Formula; Space group; System; Functional; Remark; Result; lab value
Mo4RuAlN2; P-6m2; -; PET-MAD-S 1.6 (machine-learned potential); -; enthalpy of formation -0.24 eV atom⁻¹; -
ScPSe; I4/mmm, No. 139; -; DFT (PBEsol); -; mean atomic volume 17.5 Å3/atom; -
Li2Ba2SbBi; P-6m2, No. 187; -; SevenNet-l3i5 (machine-learned potential); -; bulk modulus B0 32 GPa; -
Zn2ScAl3O8; R-3m, No. 166; -; PBEsol+U; -; mean atomic volume 9.8 Å3/atom; -
SnSiO4; Cmmm, No. 65; -; r2SCAN meta-GGA; -; "polycrystalline shear modulus in the Voigt-Reuss-Hill approximation 141.4 GPa; E_VRH 359.2 GPa; polycrystalline Poisson's ratio ν (Hill average) 0.270; longitudinal sound velocity vl (polycrystalline) 8.720 km/s; transverse acoustic velocity vT in polycrystalline form 4.895 km/s"; -
In2GaBSb2As2; Pmm2, No. 25; -; PET-OMAD-S (machine-learned potential); -; bulk modulus B0 57 GPa; -
YGa3N4; R3m, No. 160; -; r2SCAN meta-GGA; -; mean atomic volume 12.9 Å3/atom; -
Ti2WAl3; Cmmm; -; MS2; doubtful: it includes the strain energy of another functional's geometry; enthalpy of formation -0.28 eV atom⁻¹; -
Zr3GeO8; P-43m, No. 215; -; DFT-LDA; -; enthalpy of formation -3.43 eV atom⁻¹; -
Ba4CoCuO6; C2/m, No. 12; -; HSE06 hybrid DFT; -; theoretical energy band gap 2.76 eV; -
Co2NiAl3; C2/m; -; HSE06 hybrid DFT; -; density of states within about 0.2 eV of the Fermi energy 0.220 states/eV per atom; -
AlAsO4 (aluminium arsenate); P2/c, No. 13; -; AM05; -; electron band mass 0.37 m₀; -
NbTi2Ru3; P4/mmm, No. 123; -; DFT (PBEsol); -; "elastic modulus C33 375.9 GPa; elastic modulus C44 90.39 GPa; polycrystalline Poisson's ratio ν (Hill average) 0.322; longitudinal sound velocity vl (polycrystalline) 6.313 km/s; transverse acoustic velocity vT in polycrystalline form 3.235 km/s; Debye temperature from elastic constants 441.8 K"; -
CdZn3S4; Amm2, No. 38; -; DFT (PBEsol); -; mean atomic volume 20.5 Å3/atom; -
K2CdO2; I4/mmm, No. 139; -; M11; -; theoretical energy band gap 8.01 eV; -
Al4Ge; I4/m, No. 87; -; DFT-LDA; -; density of states within about 0.2 eV of the Fermi energy 0.394 states/eV per atom; -
TaRh2B4; Immm; -0.75% uniaxial strain along [001]; HISS; -; theoretical energy band gap 0.00 eV; -
TaTi2N3; P6_3mc, No. 186; -; vdW-DF-cx; -; density of states within about 0.4 eV of the Fermi energy 0.550 states/eV per atom; -
Nb2Ga; I4/mmm, No. 139; -; r²SCAN-L; -; mean atomic volume 17.2 Å3/atom; -
chalcopyrite magnesium silicon arsenide; -; +3% (001) biaxial strain; B3PW91; -; "theoretical minimum vertical band gap 2.037 eV; ΔE vs. the undeformed cell 9.459 meV per atom; mean biaxial stress (tension positive) 2.111 GPa"; unstrained MgSiAs2 (I-42d): band gap = 1.83 eV
CaLaN4; C2, No. 5; cell parameters taken from SrLaN4; DFT-LDA; -; density of states within about 0.2 eV of the Fermi energy 0.517 states/eV per atom; -
Hg5S2SeTe2; C2/m, No. 12; cell parameters taken from Sn5S2SeTe2; DFT (PBEsol); -; density of states within about 0.2 eV of the Fermi energy 0.399 states/eV per atom; -
Mg3Cd2ZnSe6; P-4m2, No. 115; -; DFT (PBEsol); -; "hole effective mass (harmonic mean over directions) 0.344 m₀; polycrystalline shear modulus in the Voigt-Reuss-Hill approximation 16.41 GPa; E_VRH 44.48 GPa; elastic modulus C11 79.07 GPa; elastic modulus C12 30.22 GPa"; -
MgZn5S2Te4; P3m1, No. 156; at 6 gigapascals; HSE06 hybrid DFT; -; theoretical minimum vertical band gap 1.296 eV; -